Computed values

Within MACE-MPA-0 (machine-learned potential), orthorhombic In3AsSb2 [Imm2] (uniaxial strain ε = +1.5% along [100]) is found to have an energy relative to the unstrained cell of 1.174 meV/atom and a uniaxial stress, positive in tension of 0.731 GPa. Within PET-OMAD-S (machine-learned potential), tetragonal Ba2TiSnO6 [P4mm] (under biaxial strain of -2% in the (001) plane) is found to have an energy relative to the unstrained cell of 10.76 meV/atom and a mean in-plane stress, positive in tension of -6.622 GPa. orthorhombic InGaPSb [Pmm2] was studied in SCAN (remark: doubtful: it includes the strain energy of another functional's geometry), where its energy of formation equals -0.19 eV/atom. monoclinic NiPdSi2 [P2_1] was studied in PET-OMat-S (machine-learned potential) (remark: without LO-TO splitting), where its top optical phonon equals 328 cm-1. Fe2Pt3Ni3 [P-4m2] was studied in AM05, where its density of states within about 0.2 eV of the Fermi level equals 0.828 states/eV per atom, its spin polarisation near the Fermi level equals -56.29 % and its largest spin moment on one atom equals 3.078 μB. Within GGA-PBEsol, monoclinic Cu2InAlO4 [P2/m] (remark: doubtful) is found to have a mean electronic relative permittivity of 5.496 and a long-wavelength refractive index (mean over directions) of 2.344. monoclinic Mg2ScGa3O8 [Cm] (under biaxial strain of -1.5% in the (001) plane) was studied in GGA-PBE, where its volume equals 11.2 Å³/atom. Within PET-MAD-S 1.6 (machine-learned potential), tetragonal SiGeO4 [I4_1md] (uniaxial strain ε = -2% along [001]) (remark: without LO-TO splitting) is found to have a top optical phonon of 903 cm-1. Within HSE06@PBE, a 2D form of HfSSe is found to have a calculated band gap of 1.55 eV. Within r²SCAN, hexagonal HfSiO4 [P6_3mc] (remark: doubtful) is found to have a volume of 22.9 Å³/atom. In the lab, HfSiO4 (I41/amd) shows a volume of 10.73 Å³/atom (diffraction). Within HSE06@PBE, tetragonal Nb2O5 [I4/mmm] is found to have a calculated smallest direct gap of 2.898 eV. Measurements on Nb2O5 (orthorhombic, Pbam) find a band gap of 3.5 eV. monoclinic CuAlW2O8 [P2] was studied in GGA-PBEsol, where its volume equals 10.4 Å³/atom. tetragonal CaYScO4 [I4mm] was studied in GGA-PBEsol, where its hole mass (harmonic mean over directions) equals 1.341 m_e. ScInN2 [R-3m] was studied in r²SCAN, where its lowest optical phonon at the zone centre (negative if imaginary) equals 104.7 cm⁻¹. Within GGA-PBEsol, monoclinic TiSi2O6 [C2] (under biaxial strain of +0.5% in the (100) plane) is found to have a lowest optical phonon at the zone centre (negative if imaginary) of 75.12 cm⁻¹, a mean electronic relative permittivity of 2.871 and a long-wavelength refractive index (mean over directions) of 1.694. Within r²SCAN, cubic Sr2MnReO6 [Fm-3m] is found to have a largest spin moment on one atom of 4.420 μB.